{"compound": "monoclinic Mg3AlTe4", "space_group": "P2/m, No. 10", "method": "HSE", "calculated energy gap [eV]": 2.34}
{"compound": "orthorhombic PmNiSi2", "space_group": "Cmcm, No. 63", "method": "r²SCAN", "remark": "4f levels left out", "calculated energy gap [eV]": 0.00}
{"compound": "trigonal MgAl28O42", "space_group": "P3, No. 143", "method": "GW (G0W0 from r²SCAN)", "calculated energy gap [eV]": 3.34}
{"compound": "Hf2Ti7N9", "space_group": "P-31m", "system": "no spin", "method": "r²SCAN", "calculated energy gap [eV]": 0.00}
{"compound": "monoclinic CsNa4LiLu10O18", "space_group": "C2/m, No. 12", "method": "HSE", "calculated energy gap [eV]": 5.64}
{"compound": "skutterudite Sn3Ir2Te3", "method": "HSE", "calculated energy gap [eV]": 1.14}
{"compound": "monoclinic Mg3In4Se9", "space_group": "C2, No. 5", "method": "HSE", "calculated energy gap [eV]": 2.19}
{"compound": "MgBe2F6", "space_group": "Ibam", "method": "HSE", "calculated energy gap [eV]": 9.60}
{"compound": "monoclinic Tl2HgCdInTa3O14", "space_group": "C2/c, No. 15", "method": "DD-RSH-CAM with spin-orbit coupling", "calculated energy gap [eV]": 2.89}
{"compound": "orthorhombic PdAlF7", "space_group": "C2221, No. 20", "method": "r²SCAN", "calculated energy gap [eV]": 1.62}
{"compound": "trigonal Mg11HgB18O39", "space_group": "P3m1, No. 156", "method": "HSE", "calculated energy gap [eV]": 5.27}
{"compound": "monoclinic MgGa3Sb8O16N", "space_group": "P2, No. 3", "method": "G0W0 with spin-orbit coupling", "calculated energy gap [eV]": 2.32}
{"compound": "triclinic Na2SrLa2CdTe2O12", "space_group": "P1, No. 1", "method": "HSE", "calculated energy gap [eV]": 4.63}
{"compound": "monoclinic Si4O7S2", "space_group": "C2/c, No. 15", "method": "r²SCAN", "calculated energy gap [eV]": 2.28}
{"compound": "tetragonal PaTa2", "space_group": "I4/mmm, No. 139", "method": "r²SCAN", "calculated energy gap [eV]": 0.00}
{"compound": "cubic Li3TaO4", "space_group": "I-43m, No. 217", "method": "HSE", "calculated energy gap [eV]": 6.04, "expt.": "Li3TaO4 (alloy, Fm-3m): band gap 4.65 eV"}